Computed values

| compound | space group | case | theory | remark | result | experiment |
|---|---|---|---|---|---|---|
| Y2LuScO6 | P21/c | (010) surface, 10.9 Å film | HSE06 hybrid DFT | - | IP 6.38 eV | - |
| La$_2$Ir$_2$Pt$_2$P$_3$ (100) surface | I$\bar{4}$m2, No. 119 | thickness t = 6.1 Å | SOGGA | - | WF 3.97 eV | - |
| Mg2VO4 | Fd-3m | Au substituting for Mg, 1 in 8 | GGA-PBEsol | - | electronic density of states near the Fermi level (within about 0.4 eV) 0.339 states/eV per atom; spin polarization P close to the Fermi level 91.41 %; total spin magnetic moment of the cell 3 μ_B; largest local spin magnetic moment μ$_{spin}$ 0.593 μ_B | - |
| VNi$_2$Zn (110) surface | P4/mmm, No. 123 | thickness t = 9.0 Å | r2SCAN meta-GGA | - | surface energy per unit area 2.39 J/m^2 | - |
| wolframite-type GaNbO$_4$ | - | - | GGA-PBEsol | - | atomic volume 10.6 Å³/atom | GaNbO4 (C2): volume = 12.59 Å³/atom (diffraction) |
| Co$_2$Ni$_2$InSb | P$\bar{6}$m2, No. 187 | - | HSE06 hybrid DFT | not the ground state; doubtful: it includes the strain energy of another functional's geometry | formation enthalpy -0.13 eV per atom | - |
| Sn$_2$GeTe$_4$ | P$\bar{1}$, No. 2 | - | GGA-PBEsol | - | electronic density of states near the Fermi level (within about 0.4 eV) 0.387 states/eV per atom | - |
| BaScAuTe3 | P21/m | - | HSE06 hybrid DFT | - | unit-cell parameter a 8.826 Å; b 4.380 Å; c-axis length 10.06 Å; calculated density 6.766 g cm⁻³; average distance from each atom to its closest neighbor 2.958 Å; β (conventional cell) 105.8 ° | - |
| Mg$_6$La$_2$Si$_3$ | P31m, No. 157 | neutral Mg-site vacancy (7-fold site), relative to the pure elements, supercell of 66 atoms | PET-OMat-S (machine-learned potential) | - | formation energy E$_f$ 1.25 eV | - |
| BaAg5Ga2 | Immm | - | PET-OMAD-S (machine-learned potential) | - | softest optical mode frequency at q = 0 (negative if unstable) 44.82 cm^-1 | - |
| MnFe$_2$PtNi$_2$ (110) surface | P4mm, No. 99 | thickness t = 5.6 Å | GGA-PBEsol | not the ground state | WF 4.83 eV | - |
| Ti$_6$CSb | R$\bar{3}$, No. 148 | - | SG4 | - | electronic density of states near the Fermi level (within about 0.4 eV) 0.853 states/eV per atom | - |
| (100)-oriented LaTeSe2O surface | P4/nmm | 4.1 Å film | BEEF-vdW | doubtful: it includes the strain energy of another functional's geometry | surface energy per unit area 0.46 J/m^2 | - |
| HfTiSi (100) surface | P4/nmm, No. 129 | thickness t = 11.2 Å | HSE06 hybrid DFT | doubtful: it includes the strain energy of another functional's geometry | surface energy per unit area 2.45 J/m^2 | - |
| Ta2NbWRu2 | Cmmm | neutral Ta vacancy, 24-atom cell | r2SCAN+SOC | - | electronic density of states near the Fermi level (within about 0.4 eV) 0.430 states/eV per atom | - |
| NaScS2 | R-3m | (11-20) surface, 5.6 Å film | HSE06 hybrid DFT | - | average distance from each atom to its closest neighbor 2.552 Å; height difference between the highest and lowest nuclei in the film 3.958 Å; minimum distance between any two atoms 2.416 Å | - |
| HfZr$_5$GaSb$_2$ | Amm2, No. 38 | - | r2SCAN meta-GGA | - | speed of sound (shear waves, polycrystal) 2.830 km s⁻¹; θ$_D$ from elastic constants 335.4 K | - |
| SrVAlS$_4$ | P4/nbm, No. 125 | - | vdW-DF | - | calculated band gap 0.38 eV | - |
| MgRh$_2$PtB | P4/mmm, No. 123 | neutral Rh antisite on the Mg site, relative to the pure elements, supercell of 30 atoms | optB88-vdW | doubtful: it includes the strain energy of another functional's geometry | formation energy E$_f$ 3.01 eV | - |
| ZnGaBi | F-43m | - | GGA-PBEsol | - | B$_0$ 54 GPa | - |
| ordered LaGa$_{0.5}$Al$_{3.5}$ | P$\bar{4}$m2, No. 115 | - | GGA-PBEsol | - | B$_0$ 74 GPa | - |
| Bi$_2$OS$_2$ | Cmc2$_1$, No. 36 | - | TASK | - | optical transition energy (median) 4.868 eV | - |
| HfNbAg (001) surface | P4/nmm, No. 129 | thickness t = 9.6 Å | r2SCAN+D3(BJ)-ATM+SOC | - | WF 3.88 eV | - |
| MgAgZn$_2$ (100) surface | I$\bar{4}$m2, No. 119 | thickness t = 8.2 Å | HISS | - | calculated band gap 0.00 eV | - |
| Cs$_2$AgCl$_7$ (010) surface | I4/mmm, No. 139 | thickness t = 15.1 Å | GGA-PBEsol | - | surface energy per unit area 0.10 J/m^2 | - |
| Ba2FeWO6 | Fm-3m | Bi substituting for Fe, 1 in 4 | r2SCAN meta-GGA | doubtful: the run may have ended in a false, metastable or unconverged electronic or spin state | substitutional energy 3.28 eV | - |
| B2 RuSi | - | Sb-for-Ru substitution, 1 of 16 replaced | GGA-PBEsol | - | electronic density of states near the Fermi level (within about 0.4 eV) 0.301 states/eV per atom | - |
| MnGa$_4$ | R$\bar{3}$m, No. 166 | W-for-Mn substitution, 1 of 6 replaced | GGA-PBEsol | - | electronic density of states near the Fermi level (within about 0.4 eV) 0.372 states/eV per atom; spin polarization P close to the Fermi level 4.16 %; total spin magnetic moment of the cell 0.812 μ_B; largest local spin magnetic moment μ$_{spin}$ 0.963 μ_B | - |
| Ba$_4$PBiO | I4mm, No. 107 | Sb-for-Bi substitution, 1 of 5 replaced | AK13 | - | calculated largest gap near E$_F$ 1.864 eV; calculated HOMO-LUMO gap 1.864 eV | - |
| AuGeP2 | I-42d | (110) surface, 9.8 Å film | GGA-PBEsol | - | electronic density of states near the Fermi level (within about 0.2 eV) 0.288 states/eV per atom | - |
| Ba2CrF6 | Cmce | - | r2SCAN0 | - | calculated band gap 5.28 eV | - |
| Zn$_6$Se$_5$Te | Cm, No. 8 | neutral Te antisite on the Se site (site 4 of 5), relative to the pure elements, supercell of 36 atoms | r2SCAN+D4+SOC | doubtful: it includes the strain energy of another functional's geometry | formation energy E$_f$ 0.61 eV | - |